With MACE-MPA-0 (machine-learned potential), we obtain for ScGaAl2N4 (P-42m) (+1.2% biaxial strain in the (001) plane) an average volume per atom of 12 Å^3/atom.

With PBEsol, we obtain for B1 PbTe (+1.5% biaxial strain in the (001) plane) an average volume per atom of 34 Å^3/atom. Experimentally, unstrained PbTe (Fm-3m) has a volume of 29.18 Å³/atom (diffraction).

Calculations on Ba2N (R-3m) with PBEsol yield an average volume per atom of 33 Å^3/atom. As measured, it has a volume of 35.03 Å³/atom (293 K, diffraction).

With PET-MAD-S 1.6 (machine-learned potential), we obtain for LiPt (P-6m2) an average volume per atom of 14 Å^3/atom. Experiment gives LiPt (P-6m2) a volume of 13.62 Å³/atom (diffraction).

With MS2, we obtain for antiperovskite SnSc3C an average volume per atom of 19 Å^3/atom.

With PBEsol, we obtain for AuCu3-type In3Y (-4.5% biaxial strain in the (001) plane) an average volume per atom of 23 Å^3/atom. Measurements on unstrained In3Y (Pm-3m) find a volume of 24.33 Å³/atom (diffraction).

With PBEsol, we obtain for GaLi (Fd-3m, no. 227) an average volume per atom of 15 Å^3/atom. As measured, it has a volume of 14.67 Å³/atom (diffraction).

Calculations on Al3Os2 (I4/mmm, no. 139) with PBEsol yield an average volume per atom of 14 Å^3/atom.

With CHGNet 0.3.0 (machine-learned potential), we obtain for fcc La (+2% biaxial strain in the (001) plane) an average volume per atom of 36 Å^3/atom. In the lab, unstrained La (Fm-3m) shows a volume of 37.03 Å³/atom (diffraction).

With PBEsol, we obtain for α-Sn (Fd-3m, no. 227) an average volume per atom of 35 Å^3/atom. Experimentally, it has a volume of 34.19 Å³/atom (diffraction).

Calculations on hexagonal NiSe (P63/mmc, no. 194) with r2SCAN+rVV10 yield an average volume per atom of 15 Å^3/atom. Experimentally, it has a volume of 15.55 Å³/atom (diffraction).

Calculations on fluorite-type In2Au (+0.8% biaxial strain in the (001) plane) with PET-OMat-S (machine-learned potential) yield an average volume per atom of 25 Å^3/atom. In experiments on unstrained In2Au (Fm-3m), the volume is 22.91 Å³/atom (diffraction).